First-principles data

PBE0 predicts that AlGaInN3 [Cc] ([010] axis strained uniaxially by +0.8%) has a calculated band gap of 3.39 eV. PBE+D3(BJ) gives PbSSe3V [P3m1] a calculated band gap of 0.00 eV. GW (G₀W₀@PBE) predicts that Cu2GaO4Sc [P-3m1] ([0001] axis strained uniaxially by +0.8%) has a calculated band gap of 2.16 eV. GGA-PBEsol predicts that Ge2Li2O5 [Ccc2] has a calculated band gap of 3.37 eV. Measurements on BFe2 (I4/mcm) find a band gap of 0 eV (a metal, no gap). DFT-LDA gives BFe2 [I4/mcm] (ferromagnetic (001) sheets with alternating magnetization) a calculated band gap of 0.00 eV. GGA-PBEsol gives AuCuSn2 [P3m1] a calculated band gap of 0.00 eV. Experiment gives O3PbSn (Fd-3m) a band gap of 2.8 eV (powder, UV-vis diffuse reflectance). GW (G₀W₀@PBE) predicts that O3PbSn [P4mm] has a calculated band gap of 2.58 eV. When Ag2GeS3 (Cmc21) is measured, the band gap is 1.98 eV (optical absorption edge). GGA-PBEsol gives Ag2GeS3 [Cc] a calculated band gap of 0.26 eV. GGA-PBEsol gives Pd5PtGe3 [Amm2] (-1.5% biaxial strain in the (001) plane) a calculated band gap of 0.00 eV. PBEsol+D3(BJ) gives In4GaAlAs6 [Cm] (at 4 GPa) a calculated band gap of 0.26 eV. PBE0 predicts that BaO6PbTi2 [Pmm2] has a calculated band gap of 4.30 eV. optB88-vdW gives Fe2CoPt3Ni2 [Pmmm] a calculated band gap of 0.00 eV. GGA-PBE predicts that Al2HgLiPd4 [R-3m] has a calculated band gap of 0.00 eV. GGA-PBEsol gives zinc-blende GeC [F-43m] (-2% biaxial strain in the (001) plane) a calculated band gap of 1.32 eV. HSE06@PBE gives double perovskite O6Sr2WZn [P21/c] (biaxially strained by -1% in the (001) plane) (remark: doubtful: the step to a band edge, which was taken from another method's bands, may not hold here) a calculated band gap of 4.95 eV. RPBE predicts that ordered Zr0.5Ti0.5Se2 [P21/m] has a calculated band gap of 0.25 eV. Experimentally, unstrained AlN (wurtzite, P63mc) has a band gap of 6.1 eV (0 K). GW (G₀W₀@LDA) gives wurtzite AlN [P63mc] (+1.2% shear strain between [0001] and [1-100]) a calculated band gap of 5.69 eV. GGA-PBEsol predicts that FH2Sc [P4/mmm] has a calculated band gap of 2.02 eV. TPSS predicts that N7Sc6Y [C2/m] (biaxially strained by -1% in the (010) plane) has a calculated band gap of 0.00 eV. In the lab, Ba0.5Sr0.5TiO3 (alloy, Pm-3m) shows an optical gap of 3.05 eV (film, spin-coated at 5500 rpm on Si, annealed at 850 C, Tauc plot from reflectance). GGA-PBE predicts that BaSrTi2O6 [Fm-3m] (+1.12% shear strain between [001] and [110]) has a calculated band gap of 1.72 eV. PBEsol+D3(BJ) gives In3Li [Pm-3m] a calculated band gap of 0.00 eV. GGA-PBEsol predicts that Cs2AgSbI6 [P4/mmm] (+3.6% biaxial strain in the (100) plane, other dimensions held) has a calculated band gap of 0.00 eV. rev-vdW-DF2 predicts that ordered WSe0.5Te1.5 [P3m1] (uniaxially strained by +2.4% along [11-20], zero transverse strain) has a calculated band gap of 0.56 eV. GGA-PBEsol predicts that ordered Sn0.5Ge0.25Si0.25 [P3m1] ([0001] axis strained uniaxially by +3%) has a calculated band gap of 0.00 eV.